DFT results

1. CuGeO3 in P21/c, (010) surface, 13.5 Å film: PBEsol+DMFT calculated E_gap 3.25 eV [experiment: bulk CuGeO3 (Pmma): optical gap = 3.5 eV (roughly, at an unstated temperature, from the absorption edge)]
2. Y4SiPTe2 in P2/m, neutral Te vacancy (VTe) (site 1 of 2), 32-atom supercell, elemental reference states: r2SCAN+SOC (remark: doubtful: it includes the strain energy of another functional's geometry) E_f 4.17 eV
3. orthorhombic SrCuO2, W dopant on a Cu site (WCu), on 1 of 8 sublattice sites: r2SCAN meta-GGA substitution energy -0.96 eV
4. Ba3Mg4La in P4/mmm: DFT (PBEsol) bulk modulus B0 21 GPa
5. LaFeCN in P4/nmm, (100) surface, thickness t = 3.6 Å: DFT (PBEsol) work function φ 2.90 eV
6. ordered La2Br2.5Cl0.5 in C2/m, (010) surface, thickness t = 8.0 Å: TM calculated E_gap 0.00 eV
7. RbCl3 in P-1: DFT-LDA calculated direct gap Eg,dir 2.187 eV
8. ScZrCu10 in Pmmm, neutral Cu vacancy (site 1 of 5), 24-atom cell, from the pure elements: HSE06 hybrid DFT (remark: doubtful: it includes the strain energy of another functional's geometry) E_f 0.78 eV
9. ordered Cd0.5Hg0.5S in P-4m2, (100) surface, thickness t = 14.5 Å: HISS ionization potential (IP) 6.61 eV
10. Ba2ZnAl in R3m, (11-20) surface, thickness t = 8.9 Å: r2SCAN meta-GGA ⟨dNN⟩ 2.959 Å, slab thickness d between the centres of the outermost atoms 7.061 Å, minimum distance between any two atoms 2.469 Å
11. ordered GeS0.25Se0.75 in Cmc2_1: HLE16 electron effective mass 0.32 mₑ
12. ScNiCu in I4mm, Mn dopant on a Cu site (MnCu), on 1 of 9 sublattice sites: HSE06 hybrid DFT (remark: doubtful: the cells may be in different spin or electronic states, so their differences needn't come from the stated change) density of states N(E) averaged over approximately EF ± 0.4 eV 0.340 states/eV per atom